Simulation summary

HSE gives Ga4 Sb2 Sn1 Te1 [I-42m] a calculated electronic band gap of 0.8 eV.
r2SCAN+rVV10 gives Lu2HgSe2S2 [R-3m] a magnetic moment of 0.0 μ_B/atom.
r2SCAN with spin-orbit coupling predicts that W8Sb16O47S [P1] has a Rashba character of the spin texture around the conduction band minimum in r²SCAN of 0.00 % and a valley splitting at the valence band maximum (r2SCAN) of 0.000 meV.
As measured, CuI (P63mc) has a volume of 28.51 Å³/atom (diffraction). HSE predicts that wurtzite CuI has a mean atomic volume of 28 A^3/atom.
r2SCAN+U gives CuTa16Mo7O48 [P1] (remark: the magnetic order is undecided) a magnetic moment of 0.1 μ_B/atom.
r²SCAN predicts that Mg2 Ni3 Pt1 [Cmcm] (remark: the magnetic order is undecided) has a maximum magnetic moment on an individual atom of 0.67 Bohr magnetons, a μ_0M of 0.23 T, a spin polarization ratio at the Fermi energy (absolute value) of 48 % and an energy gain of the FM state over the most stable alternative spin configuration of 2 meV per magnetic atom.
r2SCAN+rVV10 predicts that Br2 Cl2 Cs2 Mg1 [I4/mmm] has a magnetic moment of 0.0 μ_B/atom.
r²SCAN gives Al1 Mo1 Si1 [Pnma] a calculated density of 5.88 g/cm^3, a decomposition energy (negative if stable) of 135 meV per atom, an E_coh of 4.92 eV per atom and a density of states at the Fermi level of 0.50 per eV per atom.